DFT results

r2SCAN+rVV10 run on SrCaHf2O6 in P21/m finished: net magnetic moment = 0.0 μB/atom
r²SCAN run on K2BiPaO6 in Pm-3m finished: mass that the first step gives off as O2 = 2.6 %
r²SCAN run on TaRe2Rh3 in P2/c finished: spin polarisation of the current, negative for the minority spin = 0.00 %, lowest plasma frequency of any direction = 3.97 eV, highest plasma frequency of any direction = 5.04 eV, resistivity times mean free path = 11.9 10⁻¹⁶ Ω m², resistivity times mean free path, along the best axis = 9.3 10⁻¹⁶ Ω m², resistivity times mean free path, along the worst axis = 15.0 10⁻¹⁶ Ω m²
r²SCAN run on Al4As6O21 in P-62c finished: volume = 16 Å³/atom
r2SCAN+rVV10, harmonic run on ScInS2 in R-3m finished: lowest optical phonon at Γ (negative if imaginary) by r2SCAN = 45 cm⁻¹, highest phonon at Γ without the LO shift by r2SCAN = 319 cm⁻¹, lowest phonon among the waves that double the cell (negative if imaginary) by r2SCAN = -30 cm⁻¹, most imaginary phonon (negative, or 0 if there is none) by r2SCAN = -30 cm⁻¹, top of the phonon spectrum by r2SCAN = 368 cm⁻¹
r²SCAN run on TlAgMgCdSe4 in I-4, NM calculation finished: density = 5.60 g/cm³, cohesive energy = 2.90 eV/atom
r²SCAN run on AlTa3N4 in P63/mmc finished: formation energy = -1.3 eV/atom
HSE06 run on Bi2CuO6 in I4/m finished: theoretical band gap = 1.2 eV
r²SCAN run on YAuTe2 in P3m1, (01-12) surface finished: surface energy = 0.2 J/m2
r²SCAN run on AcAl3 in Cmcm, elements: metals finished: energy of the cheapest swap of two unlike atoms = 3.82 eV
HSE06+D3 run on InNHF in P212121 finished: net magnetic moment = 0.0 μB/atom
r2SCAN+rVV10 run on chalcopyrite silver gallium sulfide finished: bulk modulus = 72 GPa; vs experimental value: bulk modulus 72.2 GPa (average of published measurements)